Simulation summary

Task: estimate the SCAN result for the (010) surface plane of dicopper tin trisulfide in #9 (17.1 Å thick film).
Answer: theoretical minimum direct energy gap 0.173 eV

As measured, Mg3P2 (Ia-3) has a band gap of 1.6 eV (approximate value).
Task: estimate the PBE0@PBE result for trimagnesium diphosphide in #164.
Answer: theoretical minimum direct energy gap 3.227 eV

Task: estimate the PBE+D3(BJ) result for a film, in (11-20) orientation, of lithium indium sulfide (~8 Å thick, indexed on the ordered crystal's axes).
Answer: theoretical minimum direct energy gap 2.561 eV

When CsCl (Pm-3m) is measured, the band gap is 8.2 eV.
Task: estimate the RPBE result for α-caesium chloride in #221.
Answer: theoretical minimum direct energy gap 5.500 eV

Task: estimate the PBE+D3(BJ) result for the (001) surface plane of O4SiSn in #113 (11.9 Å thick film) (remark: doubtful: the gap is so narrow that the bands may be crossed or inverted).
Answer: theoretical minimum direct energy gap 0.059 eV

Task: estimate the HSE06@PBE result for the (100) surface of HfZrO4 in Pmmn (5.4 Å film).
Answer: theoretical minimum direct energy gap 4.318 eV

Task: estimate the DFT-PBE result for the (11-20) surface plane of KS2Y in #166 (8.1 Å thick film).
Answer: theoretical minimum direct energy gap 2.529 eV

Task: estimate the DFT (LDA) result for an ultrathin sheet of HfPtS4 in #10 (N = 3 layers) (remark: doubtful: the cells may differ in a second way, such as a distortion that only some of them made, so their differences needn't come from the stated change).
Answer: theoretical minimum direct energy gap 0.969 eV

Q: What does DFT-HSE06 give for rock-salt BaTe in Fm-3m?
A: The theoretical minimum direct energy gap is 2.684 eV.

Q: What does DFT-HSE06 give for the (100) surface plane of Al2BaTe4 in #97 (4.2 Å thick film)?
A: The theoretical minimum direct energy gap is 2.974 eV.

Task: estimate the PBE+D3(BJ) result for tetragonal lithium indate.
Answer: theoretical minimum direct energy gap 2.397 eV

Task: estimate the HSE06@PBE result for a film, in (110) orientation, of disilicon dinitride oxide (~9 Å thick).
Answer: theoretical minimum direct energy gap 5.373 eV

Measurements on bulk Rh2O3 (III, Pbca) find a band gap of 1.2 eV.
Q: What does revPBE give for the (0001) surface plane of alpha-rhodium sesquioxide (9.4 Å thick film)?
A: The theoretical minimum direct energy gap is 0.460 eV.

Q: What does PBE+D3 give for phenacite-type germanium(IV) nitride?
A: The theoretical minimum direct energy gap is 1.886 eV.

Task: estimate the DFT-PBE result for a (100) film of InGaO3 (about 13 Å thick (on the ordered crystal's own axes), with Sc for the outermost In).
Answer: theoretical minimum direct energy gap 2.502 eV

Experimentally, GaS (P63/mmc) has a smallest direct gap of 2.92 eV (modulated reflectance at room temperature).
Task: estimate the HSE06@PBE result for gallium monosulfide in #187.
Answer: theoretical minimum direct energy gap 2.396 eV

Task: estimate the HSE06@PBE result for an ultrathin sheet of AuI4Li in #14 (N = 2 layers).
Answer: theoretical minimum direct energy gap 1.348 eV

As measured, C (diamond) has a smallest direct gap of 7.3 eV (E0' transition).
Task: estimate the DFT (LDA) result for 3R graphite (carbon) (remark: doubtful: the gap is so narrow that the bands may be crossed or inverted).
Answer: theoretical minimum direct energy gap 0.037 eV

As measured, bulk LiTaO3 (R3c) has a smallest direct gap of 4.9 eV (298 K).
Q: What does DFT-PBEsol give for the (11-20) surface of ferroelectric LiTaO3 in R3c (7.7 Å film)?
A: The theoretical minimum direct energy gap is 3.065 eV.

Task: estimate the DFT-HSE06 result for an ultrathin sheet of GeSb2Se2Te2 in #160 (layer number N = 1) (remark: doubtful: the gap is so narrow that the bands may be crossed or inverted).
Answer: theoretical minimum direct energy gap 0.061 eV

Task: estimate the DFT (LDA) result for the (100) surface of CaZnBiF in P4/nmm (8.4 Å film) (remark: doubtful: the gap is so narrow that the bands may be crossed or inverted).
Answer: theoretical minimum direct energy gap 0.042 eV

Task: estimate the PBEsol+D3 result for an ultrathin sheet of Al2SSe in #160 (N = 2 layers).
Answer: theoretical minimum direct energy gap 2.364 eV

When bulk ZnSe0.5Te0.5 (alloy, F-43m) is measured, the band gap is 2.12 eV.
Task: estimate the HSE06@PBE result for the (100) surface plane of SeTeZn2 in #31 (6.2 Å thick film).
Answer: theoretical minimum direct energy gap 3.115 eV

Q: What does DFT-PBEsol give for Mg2AsI in R3m?
A: The theoretical minimum direct energy gap is 0.688 eV.